Simulation summary

Crystal	Symmetry	Case	measured	Method	Remark	Result
VPt8	I4/mmm	-	-	PBEsol+SOC	-	computed bandgap energy 0.00 eV
Cu2FeAl	Fm-3m	-	-	PET-OMat-S (machine-learned potential)	not the ground state	lowest zone-centre optic mode frequency (negative when imaginary) 150.9 cm^-1
Co3Pt4Cu5	P3m1	-	-	PBEsol	-	magnetic moment per atom 0.47 μB/atom
HfZr2Se6	P-31c	+2% biaxial strain in the (0001) plane	-	rev-vdW-DF2	doubtful: the gap is so narrow that the bands may be inverted	hole conductivity effective mass (directional harmonic mean) 0.436 m₀
BiBr3	P2_1/c	+1% uniaxial strain along [010]	-	rev-vdW-DF2	-	electron effective mass 0.60 m₀
BiAs2GaSe2Te4	Pm	-	-	rev-vdW-DF2	-	enthalpy of formation -0.11 eV per atom
NaYbSe2	P6_3/mmc	-	NaYbSe2 (R-3m): band gap = 1.9 eV (optical absorption)	HSE06	4f levels left out	computed bandgap energy 2.73 eV
ordered Mg0.2Cd0.8S0.8Te0.2	R3m	-1.2% uniaxial strain along [0001]	-	HSE06	-	computed bandgap energy 0.91 eV
Ca4Bi2O	I4/mmm	+3% biaxial strain in the (100) plane	-	r²SCAN	-	hole conductivity effective mass (directional harmonic mean) 0.215 m₀; E(ε) − E(0) 14.24 meV atom⁻¹; average in-plane normal stress (+ tensile, − compressive) 2.834 GPa
chalcopyrite CdGeAs2	I-42d	-0.75% biaxial strain in the (110) plane	unstrained CdGeAs2 (I-42d): band gap = 0.53 eV	HSE06	-	computed bandgap energy 0.57 eV
BaAuSn	Pmmm	-	-	PET-OMat-S (machine-learned potential)	-	lowest zone-centre optic mode frequency (negative when imaginary) 28.20 cm^-1
alpha-quartz GeO2	-	-0.75% uniaxial strain along [1-100]	-	PBEsol	doubtful	hole conductivity effective mass (directional harmonic mean) 5.799 m₀
Ti3TaC3	Cmcm	-1.6% biaxial strain in the (010) plane	-	HSE06	-	density of states within about 0.4 eV of the Fermi energy 0.262 states/eV per atom; E(ε) − E(0) 10.12 meV atom⁻¹; average in-plane normal stress (+ tensile, − compressive) -9.205 GPa
SiBr4	I-43m	-	-	M06-2X	-	computed bandgap energy 8.05 eV
InAl3BAs5	Cm	-	-	MACE-MPA-0 (machine-learned potential)	-	lowest zone-centre optic mode frequency (negative when imaginary) 62.16 cm^-1
V4Mo3Co	P4/mmm	-	-	r²SCAN	-	density of states within about 0.2 eV of the Fermi energy 0.764 states/eV per atom; spin polarization near EF 28.20 %; maximum local spin moment 1.496 μ_B